Computed values

Compound & Symmetry & Case & Theory & Remark & Result & experimental value \\
\hline
BiSbSe3 & R3m & - & SevenNet-l3i5+D3(BJ) (machine-learned potential) & - & V/N 27.0 Å^3/atom & - \\
Zr-Ni compound ZrNi & - & (001) slab, ≈8 Å thick, Ni → Si substitution at the outermost Ni sites & DFT (LDA) & - & E$_{vac}$ − E$_{F}$ 4.14 eV & - \\
ordered ZnSe$_{0.5}$Te$_{0.5}$ & R3m & (11-20) surface, slab thickness = 6.3 Å & PBE0@PBE & - & ionization potential (IP) 6.42 eV & - \\
titanium molybdenum carbide (TiMoC) & I-4m2 & (100) surface, slab thickness = 8.5 Å & DFT (r2SCAN) & - & γ$_{surf}$ 2.25 J/m² & - \\
AsPTe$_{3}$ & C2/m & isolated sheet, 1 layer thick & optB86b-vdW & - & E$_{vac}$ − E$_{CBM}$ 4.24 eV & - \\
HfZrTiGeO$_{8}$ & Pmmm & - & DFT-PBE & - & maximum phonon frequency at Γ (simulation cell) 782.0 cm^-1; directionally averaged hole effective mass (harmonic mean) 1.909 mₑ; Hill-averaged shear modulus G$_{H}$ 103.2 GPa; Hill Young's modulus E$_{H}$ 265.1 GPa; Poisson's ratio (Hill) 0.284; polycrystalline longitudinal sound velocity 7.439 km/s & - \\
Fe2Se3O9 & P63/m & neutral Fe-on-Se antisite, 28-atom cell & DFT-PBEsol & not the ground state & total magnetic moment per cell 22 μ_B; largest single-site spin moment (m$_{max}$) 3.920 μ_B & - \\
Cs2TiCl3Br3 & R3m & - & DFT-PBEsol & - & lattice constant a 7.395 Å; lattice constant c 18.02 Å; crystallographic density D$_{x}$ 3.852 g/cm^3; average nearest-neighbor distance 2.693 Å; separation of the closest pair of atoms 2.324 Å & - \\
HfSiC$_{2}$ & R3m & (11-20) surface, slab thickness = 6.6 Å & MACE-MPA-0+D3(BJ) (machine-learned potential) & - & γ$_{surf}$ 1.42 J/m² & - \\
NaCl-type SnSe & - & (001) surface, slab thickness = 8.9 Å & DFT-PBEsol & - & ionization potential (IP) 4.08 eV & SnSe (orthorhombic (GeS-type, Pnma)): ionisation energy = 4.92 eV ((100) face, XPS secondary cut-off) \\
Bi3Sb2AsSe3Te6 & - & sheet & HSEsol & doubtful & ionization potential (IP) 5.88 eV & - \\
Mg2Pr & I41/amd & - & DFT (r2SCAN) & - & V/N 28.5 Å^3/atom & Mg2Pr (Fd-3m): volume = 27.33 Å³/atom (diffraction) \\
Mg2GeSiN4 & Pc & - & HSE06@PBE & - & calculated band gap E$_{g}$ 4.77 eV & - \\
C40 TaSi$_{2}$ & P6$_{4}$22 & (0001) surface, slab thickness = 8.7 Å & DFT-PBEsol & - & γ$_{surf}$ 2.59 J/m² & - \\
ordered Mo$_{0.75}$W$_{0.25}$Si$_{2}$ & Immm & - & DFT-PBEsol & - & V/N 13.3 Å^3/atom & - \\
K$_{2}$SbNbO$_{6}$ & Pmm2 & $\mathrm{V_{Sb}}$ (q = 0), 40-atom simulation cell & r2SCAN+rVV10 & - & total magnetic moment per cell 5 μ_B; largest single-site spin moment (m$_{max}$) 0.726 μ_B & - \\
ScIn$_{2}$Al$_{3}$S$_{3}$Te$_{6}$ & - & isolated sheet & rSCAN & - & near-Fermi-level density of states (DOS, window half-width ≈ 0.4 eV) 0.240 states/eV per atom & - \\
VNbO4 & P-421m & (100) surface, 4.7 Å film & DFT-PBE & - & near-Fermi-level density of states (DOS, window half-width ≈ 0.2 eV) 0.418 states/eV per atom; spin polarisation in the vicinity of the Fermi level 99.84 %; largest single-site spin moment (m$_{max}$) 1.728 μ_B & - \\
ordered AlAs$_{0.5}$Sb$_{0.5}$ & R3m & $\mathrm{As_{Sb}}$ (q = 0), 28-atom simulation cell & B3LYP & - & calculated largest gap near E$_{F}$ 1.929 eV; calculated gap between the highest occupied and lowest unoccupied levels 1.929 eV & - \\
RhCo & P-6m2 & (11-20) surface, 3.9 Å film & vdW-DF-cx & - & magnetic moment per atom 1.29 Bohr magnetons per atom & - \\
lithium gallium aluminum oxide (Li$_{3}$Ga$_{2}$AlO$_{6}$) & C2/m & (010) surface, slab thickness = 13.0 Å & DFT-PBEsol & - & γ$_{surf}$ 1.72 J/m² & - \\
titanium carbide (TiC) & - & (001) slab, ≈11 Å thick, Ti → Zr substitution at the outermost Ti sites & DFT-PBEsol & - & near-Fermi-level density of states (DOS, window half-width ≈ 0.2 eV) 0.225 states/eV per atom & - \\
indium gallium aluminum nitride (InGaAlN$_{3}$) & Cm & - & DFT-PBE & - & calculated minimum direct band gap 1.348 eV & - \\
CrTiZrN3 & Imm2 & (010) surface, 6.6 Å film & DFT (r2SCAN) & - & near-Fermi-level density of states (DOS, window half-width ≈ 0.2 eV) 0.350 states/eV per atom; spin polarisation in the vicinity of the Fermi level 5.70 %; largest single-site spin moment (m$_{max}$) 3.176 μ_B & - \\
yttrium scandium indium nitride (Y$_{2}$ScInN$_{4}$) & I-4m2 & (100) surface, slab thickness = 7.2 Å & DFT (LDA) & doubtful: it includes the strain energy of another functional's geometry & γ$_{surf}$ 1.23 J/m² & - \\
RuCuAl2 & P4/mmm & - & DFT-PBE & - & total density of states (TDOS) at E$_{F}$ 0.304 states/eV per atom; mean Fermi velocity ⟨v$_{F}$⟩ 6.619 10⁵ m/s & - \\
ordered PbS$_{0.5}$Se$_{0.5}$ & P4mm & (110) surface, slab thickness = 12.3 Å & DFT (LDA) & - & ionization potential (IP) 4.57 eV & - \\
ordered AlAs$_{0.5}$P$_{0.5}$ & P-4m2 & - & DFT-PBEsol & doubtful & static dielectric constant κ 11.0 & - \\
rock-salt CdO & - & (110) surface, slab thickness = 5.1 Å & DFT-PBE & - & E$_{vac}$ − E$_{F}$ 4.80 eV & - \\
TiSTe & P3m1 & isolated sheet, number of layers: 4 & DFT-PBEsol & - & E$_{vac}$ − E$_{F}$ 5.21 eV & - \\
perovskite RbMnF$_{3}$ & Pm-3m & - & DFT-PBEsol & not the ground state & Poisson's ratio (Hill) 0.300; polycrystalline longitudinal sound velocity 5.613 km/s; polycrystalline transverse sound velocity 3.001 km/s; elastic-constant Debye temperature T$_{D}$ 405.8 K & Poisson's ratio = 0.284 (cubic perovskite, 300 K, Hill average of measured single-crystal elastic constants, ultrasonic pulse), longitudinal speed of sound = 5.12 km/s (perovskite structure, polycrystal), transverse speed of sound = 2.811 km/s (perovskite, 300 K, Hill average of measured single-crystal constants, ultrasonic pulse), Debye temperature = 376.7 K (perovskite, 300 K, from elastic constants, Hill average of measured single-crystal constants, ultrasonic pulse) \\
strontium silicide (SrSi$_{2}$) & P4$_{3}$32 & - & PET-MAD-S 1.6 (machine-learned potential) & - & polycrystalline longitudinal sound velocity 5.255 km/s; polycrystalline transverse sound velocity 2.725 km/s; elastic-constant Debye temperature T$_{D}$ 318.1 K & Debye temperature = 380 K (polycrystal, from elastic constants, quoted from Hashimoto et al.) \\